First-principles data

Within MS1, the point defect Pb$_{V}$ in cubic V$_3$Co [No. 223] (substituted fraction x = 1/24) (remark: doubtful: it includes the strain energy of another functional's geometry) is found to have a substitution energy of 2.31 eV. TiRu3P2 [Pmc21] was studied in DFT-r2SCAN, where its cell volume per atom equals 13.4 Å^3/atom. Within DFT-PBEsol, the neutral point defect Va$_{In}$ (site 4 of 4) in tetragonal CaLa$_2$In$_9$ [No. 123] (24-atom supercell, referenced to the pure elements) is found to have a formation energy E$_f$ of 1.21 eV. As measured, Ba5Nb4O15 (P-3m1) has a volume of 14.28 Å³/atom (298 K, diffraction). Within DFT-r2SCAN, Ba5Nb4O15 [P-3m1] is found to have a cell volume per atom of 14.4 Å^3/atom.